Calculated properties

wurtzite AlP (P63mc, no. 186), +3% uniaxial strain along [11-20]; DFT-PBEsol; lowest zone-centre optic mode frequency (negative when imaginary): 98.54 cm⁻¹; relative permittivity ε_r (electronic contribution, averaged over directions): 8.434; vs experiment: unstrained AlP (F-43m): electronic permittivity 7.54
monoclinic Ni2InSb (P21, no. 4); MACE-MPA-0 (machine-learned potential); lowest zone-centre optic mode frequency (negative when imaginary): 42.74 cm⁻¹
orthorhombic Fe3CoPdAu (Amm2, no. 38); EAM (force field); lowest zone-centre optic mode frequency (negative when imaginary): 104.5 cm⁻¹
ZrTiTe4, two-dimensional (2D) nanosheet, +2.4% biaxial strain in its plane; r²SCAN+D3(BJ)-ATM (remark: doubtful); lowest zone-centre optic mode frequency (negative when imaginary): 47.15 cm⁻¹
α-GeTe (R3m), +1.5% biaxial strain in the (0001) plane; revPBE; lowest zone-centre optic mode frequency (negative when imaginary): 77.24 cm⁻¹
orthorhombic NbMo (Cmmm, no. 65), -3% biaxial strain in the (001) plane, other dimensions held; DFT (LDA) (remark: doubtful: differences from other cells or methods may come from unequal k-meshes, smearings or other settings); lowest zone-centre optic mode frequency (negative when imaginary): 197.9 cm⁻¹
orthorhombic WSi3O8 (Cmmm, no. 65); PET-OMAD-S (machine-learned potential); lowest zone-centre optic mode frequency (negative when imaginary): 185.6 cm⁻¹
Ir2NiCuAl4 (Cmmm); PET-OMat-S (machine-learned potential); lowest zone-centre optic mode frequency (negative when imaginary): 78.15 cm⁻¹
hcp Pd (P63/mmc, no. 194); PET-MAD-S 1.6 (machine-learned potential); lowest zone-centre optic mode frequency (negative when imaginary): 71.38 cm⁻¹
GaBSb2 (R3m); DFT-r2SCAN; lowest zone-centre optic mode frequency (negative when imaginary): 61.14 cm⁻¹
tetragonal GeO2, +2.25% shear strain between [100] and [001]; rigid-ion Morse (force field); lowest zone-centre optic mode frequency (negative when imaginary): 215.0 cm⁻¹
rhombohedral ScInN2 (R-3m, no. 166), +2% biaxial strain in the (10-10) plane; DFT-PBEsol; lowest zone-centre optic mode frequency (negative when imaginary): 110.2 cm⁻¹
orthorhombic VCo3Si8 (Cmmm, no. 65); GFN1-xTB (tight binding); lowest zone-centre optic mode frequency (negative when imaginary): -68.52 cm⁻¹
orthorhombic SnGeO4 (Cmmm, no. 65), +1.6% uniaxial strain along [100], other dimensions held; PET-MAD-S 1.6+D3(BJ) (machine-learned potential); lowest zone-centre optic mode frequency (negative when imaginary): 139.2 cm⁻¹
WNi2Al (Fm-3m); PET-OMat-S (machine-learned potential); lowest zone-centre optic mode frequency (negative when imaginary): 139.2 cm⁻¹
orthorhombic ZrV3Si4 (Pmm2, no. 25); PET-OMat-S (machine-learned potential) (remark: doubtful: it relaxed to a cell whose proportions differ from the given one's by over 8%); lowest zone-centre optic mode frequency (negative when imaginary): 61.23 cm⁻¹